Simulation summary

Ca2Ni6P5 (I4/mmm) (-3% uniaxial strain along [001]) was studied in MACE-MPA-0 (machine-learned potential), where its volume equals 14 Å³ per atom. Within DFT (PBE), tetragonal SrHfO3 (I4/mcm) (+3% biaxial strain in the (001) plane) is found to have a mean in-plane stress, positive in tension of 8.097 GPa. Hf3ZrO8 (Amm2) (+3% uniaxial strain along [001]) was studied in BLYP, where its energy relative to the unstrained cell equals 6.340 meV/atom and its uniaxial stress, positive in tension equals 5.367 GPa. In3GaP3Sb (Pm) (+0.5% uniaxial strain along [010]) was studied in DFT-LDA, where its volume equals 26 Å³ per atom. Within DFT (PBEsol), spinel Ni2GeO4 (-0.8% biaxial strain in the (001) plane) (remark: doubtful) is found to have a mean electron effective mass of 0.72 electron masses. Within GFN1-xTB (tight binding), Ag7Li (Fm-3m) is found to have a volume of 18 Å³ per atom. B1 ZrN was studied in DFT (PBE), where its density of states within about 0.2 eV of the Fermi level equals 0.336 states/eV per atom, its mean Fermi velocity equals 10.11 10⁵ m/s, its shear modulus (Hill average) equals 155.0 GPa, its Young's modulus (Hill average) equals 386.0 GPa, its elastic constant C11 equals 543.0 GPa and its elastic constant C12 equals 106.8 GPa. Experiment gives it a shear modulus of 159 GPa (NaCl type), a Young's modulus of 510 GPa (fcc), a C11 of 471 GPa (295 K, neutron scattering) and a C12 of 88 GPa (rock salt). Within MACE-MPA-0 (machine-learned potential), CrCoNi2B4 (Pm) (-1.5% biaxial strain in the (001) plane) is found to have an energy relative to the unstrained cell of 4.464 meV/atom and a mean in-plane stress, positive in tension of -6.037 GPa. ZrHfC2 (Cm) was studied in DFT-LDA, where its density of states within about 0.4 eV of the Fermi level equals 0.154 states/eV per atom. Within r2SCAN+D3(BJ), LiPSe2 (C2/m) (remark: without LO-TO splitting) is found to have a highest zone-center phonon frequency of 404 cm⁻¹. WSiO4 (P-42_1m) was studied in DFT (PBE), where its formation energy equals -2.1 eV per atom. MoW2O9 (Cmmm) (+3% biaxial strain in the (010) plane) was studied in PET-OMat-S (machine-learned potential), where its volume equals 16 Å³ per atom. Sn2C3Si3 (Cm) was studied in DFT (PBEsol), where its density of states within about 0.2 eV of the Fermi level equals 0.174 states/eV per atom. HfTe2 (Fd-3m) was studied in DFT (r2SCAN) (remark: without LO-TO splitting), where its highest zone-center phonon frequency equals 170 cm⁻¹. A sheet of YInSe2Cl2 was studied in HSE06@PBE, where its calculated band gap equals 3.4 eV. Within DFT (PBEsol), Ga2MgSe4 (I-42m) is found to have a mean electron effective mass of 0.13 electron masses. Within GW (G0W0 from PBE), ScF3 (Pm-3m) is found to have a calculated smallest direct gap of 11.45 eV. Within DFT (r2SCAN), MoHf2N3 (Immm) is found to have a density of states within about 0.2 eV of the Fermi level of 0.351 states/eV per atom. SnAuLi2 (F-43m) was studied in PBE+D3(BJ), where its formation energy equals -0.6 eV per atom. TaAlSr2O6 (P4/mmm) (+1% biaxial strain in the (001) plane) was studied in DFT (PBE) (remark: doubtful), where its mean electron effective mass equals 0.44 electron masses. Within DFT (PBEsol), NiFeMnO4 (Imma) (+0.8% uniaxial strain along [100]) is found to have a longest distance from Fe to its first shell of neighbours of 1.896 Å and a mean transverse strain of -0.274 %. Within hybrid DFT (HSE06), MnZnTe2 (Pmmm) (+2.25% biaxial strain in the (010) plane) is found to have a largest spin moment on one atom of 4.384 μB. Ge3C (P-4m2) was studied in LAK, where its formation energy equals 0.6 eV per atom. Within PBE+D3(BJ), Cd2Sn3MgO6 (P4mm) (at 3 GPa) is found to have a volume of 15 Å³ per atom.